At the LDA level, Hf2ZrGa in Pmm2 shows a volume per atom of 19.3 Å^3/atom.
At the SevenNet-0 (machine-learned potential) level, Sc2InAl3Mg3O12 in Cm shows a volume per atom of 11.2 Å^3/atom.
At the PET-OMat-S+D3(BJ) (machine-learned potential) level, Cd2HgSTe2 in Imm2 shows a volume per atom of 31.5 Å^3/atom.
According to PBEsol, Cd2MgZn3O6 in P1 has a volume per atom of 13.2 Å^3/atom.
According to MACE-MPA-0 (machine-learned potential), GaAlP2 in P3m1 has a volume per atom of 20.9 Å^3/atom.
At the PBE level, PdTeSe in P21/c shows a volume per atom of 23.1 Å^3/atom.
At the SevenNet-l3i5 (machine-learned potential) level, Cd3HgTeS3 in Cm shows a volume per atom of 28.7 Å^3/atom.
At the PET-MAD-S 1.6 (machine-learned potential) level, rock-salt HfC in Fm-3m shows a volume per atom of 12.5 Å^3/atom.
At the PET-OMat-S+D3(BJ) (machine-learned potential) level, B4Sb3P in P-43m shows a volume per atom of 16.0 Å^3/atom.
According to PBEsol, zinc-blende SiGe in F-43m has a volume per atom of 21.9 Å^3/atom.
At the GFN1-xTB (tight binding) level, Al4PAs3 in Pmm2 shows a volume per atom of 21.5 Å^3/atom.
According to PBEsol, Hf2CN in P4/mmm has a volume per atom of 11.8 Å^3/atom.
According to Stillinger-Weber (force field), Cd2ZnS2Se in P3m1 has a volume per atom of 24.0 Å^3/atom.
At the PBEsol level, InAlGa2O6 in R3 shows a volume per atom of 10.2 Å^3/atom.
In the lab, Mg (P63/mmc) shows a volume of 23.79 Å³/atom (diffraction). According to PBE, Mg in R-3m has a volume per atom of 22.9 Å^3/atom.
According to PBEsol, Al4SbAs2P in P-42m has a volume per atom of 23.7 Å^3/atom.
According to PET-MAD-S 1.6 (machine-learned potential), SnGeSc2Te5 in Cm has a volume per atom of 30.7 Å^3/atom.
At the PBE level, CsK3Se6 in Cm shows a volume per atom of 34.2 Å^3/atom.
At the vdW-DF2 level, Sn3PbSe2S2 in P4/mmm shows a volume per atom of 30.8 Å^3/atom.
According to PBEsol, Pb5SeTe4 in R-3m has a volume per atom of 32.4 Å^3/atom.
According to MACE-MPA-0 (machine-learned potential), Na2BiSbSe4 in Imma has a volume per atom of 27.0 Å^3/atom.
According to PET-OMat-S+D3(BJ) (machine-learned potential), Se2S in C2 has a volume per atom of 24.4 Å^3/atom.
At the PBE+D3(BJ) level, WMo2S6 in Cm shows a volume per atom of 17.2 Å^3/atom.
At the PBE level, thiospinel NiRh2S4 shows a volume per atom of 16.4 Å^3/atom.